GGA-PBEsol run on SrHgC₂O₆ [R3̄] finished: volume per atom = 13.3 A^3/atom
GGA-PBEsol run on AgAuCuSbTe4 [P222] finished: volume per atom = 25.7 A^3/atom
GGA-PBEsol run on ordered Hf₀.₇₅Zr₀.₂₅S₂ [P2/m] finished: volume per atom = 22.2 A^3/atom
HSE run on Ge₄CuSSe₄ [R3m] finished: volume per atom = 22.7 A^3/atom
vdW-DF2 run on ZnSc₃Ru₂ [P4/mmm] finished: volume per atom = 18.4 A^3/atom
r²SCAN run on Zn₂SnO₄ [Cmmm] finished: volume per atom = 11.7 A^3/atom
r²SCAN run on Mg₃CdTeS₃ [R3m], uniaxial strain ∥ [112̄0]: +1% finished: volume per atom = 25.8 A^3/atom
MACE-MPA-0 (machine-learned potential) run on CdGa4P4Se [R3m], +0.5% uniaxial strain along [0001] finished: volume per atom = 22.4 A^3/atom
r²SCAN run on Ba₂SrCaTe₄ [P2/m] finished: volume per atom = 39.4 A^3/atom
PET-MAD-S 1.6 (machine-learned potential) run on Ba2WO5 [Pnma], +3% uniaxial strain along [001] finished: volume per atom = 15.5 A^3/atom
HSE run on BaKAuF₆ [C2] finished: volume per atom = 19.8 A^3/atom
r²SCAN+rVV10 run on LaAgMo2O8 [I-4], +1.5% biaxial strain in the (001) plane finished: volume per atom = 13.9 A^3/atom
AM05 run on Na₂LiRhH₆ [P3̄m1], (0001) in-plane biaxial strain of -1.6% finished: volume per atom = 11.4 A^3/atom
WC run on 6H-SiC [P6₃mc] finished: volume per atom = 10.4 A^3/atom; vs experiment: volume 10.36 Å³/atom (6-layer polytype, diffraction)
r²SCAN run on Pt₄AgTiCu₄ [Pmmm], under 10 GPa pressure finished: volume per atom = 13.4 A^3/atom
GGA-PBEsol run on LaPdSn [P-62m], +4.5% uniaxial strain along [11-20] finished: volume per atom = 23.6 A^3/atom
N12 run on ordered Cd₀.₄Hg₀.₆Te [R3m], (0001) in-plane biaxial strain of -2% finished: volume per atom = 34.2 A^3/atom
r²SCAN+SOC run on LaRu₂Al₂ [I4/mmm] finished: volume per atom = 19.1 A^3/atom
HSE run on double perovskite Ba₂ScNbO₆ finished: volume per atom = 13.9 A^3/atom
LDA run on Ag₂In₂SSe₃ [C2] finished: volume per atom = 25.7 A^3/atom
PET-MAD-S 1.6+D3(BJ) (machine-learned potential) run on ordered GaBr₀.₇₅Cl₀.₂₅ [Cm] (remark: doubtful: it relaxed to a cell whose proportions differ from the given one's by over 8%) finished: volume per atom = 28.2 A^3/atom
r²SCAN run on Mg₂HfZn₆ [P6/mmm] finished: volume per atom = 16.4 A^3/atom
HSE run on TaNb₂TiC₄ [P3m1] finished: volume per atom = 12.5 A^3/atom
r²SCAN run on ordered Hf₀.₅Zr₀.₅V₅ [C2/m], (001) in-plane biaxial strain of +0.8% finished: volume per atom = 14.9 A^3/atom